formula, symmetry, case, functional, volume [Å³ per atom], experiment
Ti3SbN, Cmcm, -, r²SCAN, 14.8, -
rhombohedral FeCoO₃, "R3c, no. 161", -, PBE+U, 9.6, -
BaSrS4, P4/nbm, -, r2SCAN+rVV10, 25.4, -
rhombohedral BeB₂O₃F₂, "R3, no. 146", -, GGA-PBE, 8.6, -
monoclinic TlP, "P2₁/c, no. 14", -, r2SCAN+rVV10, 26.5, -
α-Na₃PS₄, -, -, r2SCAN+rVV10, 20.8, "volume 21.44 Å³/atom (300 K, diffraction)"
ZrOs2Si2, I4/mmm, -, r²SCAN, 15.8, -
tetragonal VS, "I4₁md, no. 109", -, GGA-PBE, 13.2, VS (P63/mmc): volume 14.21 Å³/atom (diffraction)
rhombohedral PbTl₂Te₂, "R3̄m, no. 166", -, rev-vdW-DF2, 35.9, -
monoclinic Ta₂LuLaO₈, "C2, no. 5", -, r²SCAN, 12.8, -
cubic BiCoSc, "F4̄3m, no. 216", -, r²SCAN, 20.3, -
monoclinic Ir₃GaSe₅, "P2₁, no. 4", ISPIN = 1, r2SCAN+rVV10, 18.6, -